PET-OMat-S+D3(BJ) (machine-learned potential) predicts that cesium silver indium chloride double perovskite [No. 225] has an average volume per atom of 29 Å³/atom. When it is measured, the volume is 28.68 Å³/atom (213 K, diffraction).
GGA-PBE predicts that PbCdSe2 [Cm] (on the lattice of PbCdS2) has a calculated E_gap of 0.7 eV.
rSCAN gives Ti4CN [I-4m2] (+0.5% biaxial strain in the (001) plane) a calculated E_gap of 0.0 eV.
LDA gives Mg2SSe [No. 115] (-1.6% strain applied along the [001] axis) an average volume per atom of 24 Å³/atom.